DFT results

When NbW [Pm-3m, cubic] (at 12 GPa) is calculated with PET-MAD-S 1.6 (machine-learned potential), the volume is 15.9 Å³/atom.
Experiment gives CuAlO2 (P63/mmc) a volume of 9.99 Å³/atom (diffraction). We ran PBEsol+U on 2H-CuAlO2 and found that its volume is 9.9 Å³/atom.
When Co6Pd [C2/m, monoclinic] (-2.4% biaxial strain in the (001) plane) is calculated with MEAM (force field), the energy relative to the unstrained cell is 15.61 meV/atom and the mean in-plane stress, positive in tension is -8.757 GPa.
We ran MACE-MPA-0 (machine-learned potential) on Ga3Al2N3Bi2 [R3m] and found that its energy of formation is -0.14 eV/atom.
We ran GFN1-xTB (tight binding) on TiN (+0.5% uniaxial strain along [111]) and found that its energy relative to the unstrained cell is 0.286 meV/atom and its uniaxial stress, positive in tension is 1.324 GPa.
When an isolated sheet of In2Te3 is calculated with PBEsol, the work function is 5.34 eV.
When HfZr3Se8 [R-3m, rhombohedral] (+1.8% shear strain between [0001] and [1-100]) is calculated with r2SCAN, the density of states within about 0.4 eV of the Fermi level is 0.307 states/eV per atom, the energy relative to the unstrained cell is 0.742 meV/atom and the shear stress is 0.584 GPa.
We ran PBE+D3(BJ) on Ga3AlSe6 [Cm, monoclinic] and found that its mean electron mass is 0.19 m_e.
When BaPbZr2O6 [Cm] (-2.25% biaxial strain in the (100) plane, other dimensions held) is calculated with PBEsol, the mean electron mass is 0.59 m_e.
When CoSi [Pnma, orthorhombic] is calculated with RPBE, the density of states within about 0.2 eV of the Fermi level is 0.478 states/eV per atom, the spin polarisation near the Fermi level is -16.35 % and the largest spin moment on one atom is 0.287 μB.
When NaLiW2O4 [C2/m, monoclinic] (+1.5% uniaxial strain along [010]) is calculated with PBEsol, the lattice constant a is 11.20 Å, the lattice constant b is 2.861 Å, the lattice constant c is 5.055 Å, the density is 9.547 g/cm³, the mean distance to the nearest neighbour is 2.108 Å and the shortest distance from W to its first shell of neighbours is 2.090 Å.
We ran rigid-ion Morse (force field) on CoZnO2 [Cm] and found that its volume is 11.8 Å³/atom.